vdW-DF3-opt2 run on CsCl-type ScAl finished: mean atomic volume = 19 Å³ per atom
AM05 run on CaBi2 [Cmcm] finished: mean atomic volume = 30 Å³ per atom [measured: volume = 30.82 Å³/atom (diffraction)]
B3LYP run on SmPd2Al3 [P6/mmm] finished: mean atomic volume = 18 Å³ per atom [measured: volume = 17.76 Å³/atom (diffraction)]
optB86b-vdW run on scacchite (MnCl2) [R-3m] (remark: in its own antiferromagnetic order) finished: net magnetic moment μ = 0.0 Bohr magnetons per atom
vdW-DF3-opt2 run on hemimorphite (Zn4Si2O7(OH)2·H2O) finished: calculated band gap = 3.2 eV
HSEsol run on monticellite (calcium magnesium orthosilicate) [Pnma] finished: mean atomic volume = 12 Å³ per atom [measured: volume = 12.20 Å³/atom (diffraction)]
optB88-vdW run on B11 TiAg [P4/nmm] finished: ΔHf = -0.1 eV/atom [measured: formation enthalpy = -3.199 kJ/mol (powder, direct synthesis calorimetry)]
r2SCAN0 run on CuCd(SeO3)2 [P2_1/c] finished: ΔHf = -1.0 eV/atom
vdW-DF2 run on euclase (BeAlSiO4(OH)) finished: calculated band gap = 5.3 eV
LDA run on LaOs4Sb12 [Im-3] finished: longitudinal wave velocity vl = 4.47 km/s, transverse speed of sound = 2.46 km/s, θD = 284 K [measured: Debye temperature = 270 K (single crystal, calorimetric, relaxation calorimetry)]
revPBE run on NaSi3BO8 [P-1] finished: incompressibility = 63 GPa [measured: bulk modulus = 68.7 GPa (triclinic feldspar, B ordered in T1o, high-pressure powder X-ray diffraction)]
r2SCAN+D4 run on platinum diselenide (PtSe2) [P-3m1] finished: a = 3.725 Å, unit cell dimension c = 5.384 Å [measured: a = 3.724, c = 5.062 Å (trigonal, C6)]
BEEF-vdW run on tetragonal thallium monosulfide [I4/mcm] finished: calculated band gap = 0.8 eV [measured: band gap = 0.9 eV]
revPBE+D3 run on tetragonal lanthanum oxychloride finished: ΔHf = -3.3 eV/atom [measured: formation enthalpy = -1014 kJ/mol (powder, average of published experimental values)]
optB86b-vdW run on Tl4PbTe3 [I4/mcm] finished: ΔHf = -0.3 eV/atom
revPBE run on half-Heusler titanium nickel tin finished: orientation-averaged shear modulus G = 65.6 GPa, isotropic modulus of elasticity E = 166 GPa, effective isotropic Poisson ratio = 0.266, elastic modulus C11 = 210 GPa, elastic modulus C12 = 72.4 GPa, elastic modulus C13 = 72.4 GPa [measured: shear modulus = 67.5 GPa (half-Heusler, isotropic polycrystal, printed as c44, RUS), Young's modulus = 171.6 GPa, Poisson's ratio = 0.271 (half-Heusler, polycrystal, RUS)]
DD-r2SCANH with spin-orbit coupling run on KAg2SbS4 [I-42m], on the r2SCAN+rVV10 structure finished: calculated direct band gap = 2.39 eV
SCAN run on RuB2-type osmium diboride finished: a = 2.863 Å, b lattice parameter = 4.660 Å, unit cell dimension c = 4.062 Å [measured: a = 4.684, b = 2.871, c = 4.075 Å (on the paper's own axes)]
GGA-PBE run on α-uranium disilicide finished: mean atomic volume = 18 Å³ per atom [measured: volume = 18.14 Å³/atom (diffraction)]
AM05 run on cristobalite-type boron phosphate finished: mean atomic volume = 11 Å³ per atom [measured: volume = 10.38 Å³/atom (diffraction)]
r2SCAN+D3 run on perovskite potassium copper trifluoride [I4/mcm] (remark: with HSE06's ε∞) finished: top Γ-point phonon frequency ν_max with the long-range dipole-dipole (LO-TO) correction = 574 1/cm
GGA-PBE run on CaZn2 [Imma] finished: elastic modulus C33 = 67.2 GPa, elastic modulus C44 = 21.9 GPa, elastic modulus C66 = 15.9 GPa
LAK run on K3B6O10Br [R3m] finished: a = 10.109 Å, unit cell dimension c = 8.840 Å [measured: a = 10.115, c = 8.859 Å (single crystal)]
CAM-B3LYP run on copper(I) azide (CuN3) [I4_1/a], structure relaxed at the r²SCAN level finished: calculated band gap = 5.1 eV [measured: band gap = 4.17 eV]